Calculations on Au4Al5Sn3 (P-42m) (on the lattice of Au4Al5Ga3) with DFT-PBE yield a computed band gap Eg of 0.0 eV.
With DFT-PBEsol, we obtain for melilite-type Ba2CoSi2O7 (magnetic ordering: ferromagnetic) a lattice parameter along the a axis of 8.204 Å, a c of 5.408 Å, a ρ_calc of 4.578 g/cm^3 and a nearest-neighbor distance averaged over all atoms of 1.832 Å. Experimentally, Ba2CoSi2O7 (P-421m) has a = 8.171, c = 5.337 Å (293 K, diffraction).
With DFT-PBEsol, we obtain for R-phase bismuth iron oxide ((0001) biaxial strain, ε = +3.6%) a lattice parameter along the a axis of 5.743 Å, a c of 13.29 Å, a ρ_calc of 8.206 g/cm^3, a nearest-neighbor distance averaged over all atoms of 2.031 Å, a shortest bond length from Fe to its first coordination sphere of 1.963 Å and a longest center-to-vertex distance in the Fe coordination polyhedron of 2.158 Å. When unstrained BiFeO3 (R3c) is measured, the density is 8.37 g/cm³. When unstrained BiFeO3 (R3c) is measured, a = 5.572, c = 13.835 Å (10 K, diffraction).
With LDA (VWN), we obtain for an atomically thin sheet of HfSSe a computed minimum direct band gap of 0.524 eV.
With DFT-r2SCAN, we obtain for monoclinic ordered Sn0.5Si2.5C (Cm) (+3% biaxial (001) strain at constant perpendicular cell length) (remark: doubtful) a strain energy of 25.16 meV/atom.
Calculations on tetragonal PbCd4S4Se (I-4m2) ((100) biaxial strain, ε = -3%) with PBE+D3 yield a conduction-band effective mass of 0.23 m0.
Calculations on tetragonal hafnium(IV) silicate (I41/amd) (+3.6% axial strain in the [100] direction) with DFT-PBE yield a strain energy of 13.91 meV/atom and a σ (uniaxial, tension positive) of 10.61 GPa.
Calculations on cubic perovskite caesium germanium bromide with DFT (LDA) yield a computed minimum direct band gap of 0.251 eV.
With DFT-PBEsol, we obtain for trigonal ordered In0.5Al0.5BN2 (P3m1) a computed minimum direct band gap of 0.878 eV.
Calculations on cubic Ti2MnOs (Fm-3m) (at 1.5 GPa) with revPBE yield a near-Fermi-level density of states (DOS, window half-width ≈ 0.2 eV) of 0.652 states/eV per atom, a mean Fermi velocity ⟨vF⟩ of 4.295 10⁵ m/s, a spin polarization near the Fermi level of -31.02 % and a max. atomic spin moment ms of 0.694 Bohr magnetons.
Calculations on NaSbS2 (R-3m) with MACE-MPA-0 (machine-learned potential) yield a ΔHf of -0.7 eV per atom.
With DFT-r2SCAN, we obtain for cubic caesium lead fluoride (Pm-3m) ((001) biaxial strain, ε = +2%) a strain energy of 5.221 meV/atom and an avg. in-plane stress (+ = tension) of 2.099 GPa.
Calculations on rhombohedral PbCdSTe (R3m) with PET-OMat-S (machine-learned potential) (remark: without LO-TO splitting) yield a highest Γ-point phonon frequency of 167 cm^-1.
With DFT-HSE06, we obtain for an atomically thin sheet of SbAsSe2Te (remark: doubtful) an E_vac − E_VBM of 5.6 eV.
With DFT-r2SCAN, we obtain for tetragonal anhydrous lithium hydroxide (P4/nmm) a computed minimum direct band gap of 4.935 eV.
Calculations on B3 aluminum monophosphide ((111) biaxial strain, ε = +1.6%) with DFT-PBEsol yield an atomic volume of 21 Å^3/atom.
With DFT-PBEsol, we obtain for cubic Mg3Ni3As4 (P-43m) a softest optical mode frequency at q = 0 (negative if unstable) of 73.86 cm^-1.
Calculations on trigonal ordered WS1.5Se0.5 (P3m1) with rVV10 yield an atomic volume of 19 Å^3/atom.
With DFT-r2SCAN, we obtain for monoclinic ordered CuIn0.75Al0.25O2 (P2/m) (+0.5% axial strain in the [001] direction) (remark: doubtful) a reciprocal of the direction-averaged inverse hole effective mass of 3.225 m0.
With DFT-PBEsol, we obtain for cubic RbOs2O6 (Fd-3m) (fixed KOs2O6 cell) a nearest-neighbor distance averaged over all atoms of 2.032 Å and an avg. NN distance at the Rb site (6 neighbors) of 3.122 Å.
With DFT-PBEsol, we obtain for monoclinic LiSb3S8 (P21/c) (at 3 GPa) an atomic volume of 20 Å^3/atom.
With DFT-PBE, we obtain for monoclinic TiVGeSi3 (C2) (+0.8% axial strain in the [001] direction) a computed band gap Eg of 0.0 eV.
Calculations on Zn3B2VO8 (Pmc21) with PBE+U yield a computed band gap on the k-point mesh, which may exceed the true gap (0 if below 0.1 eV) of 1.69 eV.
Calculations on CuAu-ordered Ga0.5Al0.5N ((001) biaxial strain, ε = +2%) with MACE-MPA-0+D3(BJ) (machine-learned potential) (remark: without LO-TO splitting) yield a highest Γ-point phonon frequency of 684 cm^-1.
With GFN1-xTB (tight binding), we obtain for an atomically thin sheet of ordered Mo0.25W0.75Se2 (in-plane strain: +1%, biaxial) a computed minimum direct band gap of 1.694 eV.
Calculations on an atomically thin sheet of tin(II) selenide with DFT (LDA) yield a CBM depth below vacuum of 3.7 eV.
With SCAN, we obtain for Li2Ag (R3m) a near-Fermi-level density of states (DOS, window half-width ≈ 0.2 eV) of 0.344 states/eV per atom and a mean Fermi velocity ⟨vF⟩ of 9.421 10⁵ m/s.
With DFT-PBE, we obtain for orthorhombic ScPb2TaO6 (Amm2) (+2% biaxial (001) strain at constant perpendicular cell length) a softest optical mode frequency at q = 0 (negative if unstable) of 36.46 cm^-1.
With DFT-r2SCAN, we obtain for HfNbN2 (Cm) a near-Fermi-level density of states (DOS, window half-width ≈ 0.4 eV) of 0.321 states/eV per atom.
Calculations on MnP-type NiSi (Pnma) (+2.4% uniaxial strain along [001], other dimensions held) with CHGNet 0.3.0 (machine-learned potential) (remark: doubtful: it relaxed to a cell whose proportions differ from the given one's by over 8%) yield a softest optical mode frequency at q = 0 (negative if unstable) of 96.57 cm^-1.
With GLLB-SC, we obtain for GePtF6 (R-3m) a computed band gap Eg of 2.9 eV.
With MACE-MPA-0 (machine-learned potential), we obtain for rhombohedral ordered AlP0.5As0.5 (R3m) a softest optical mode frequency at q = 0 (negative if unstable) of 95.79 cm^-1.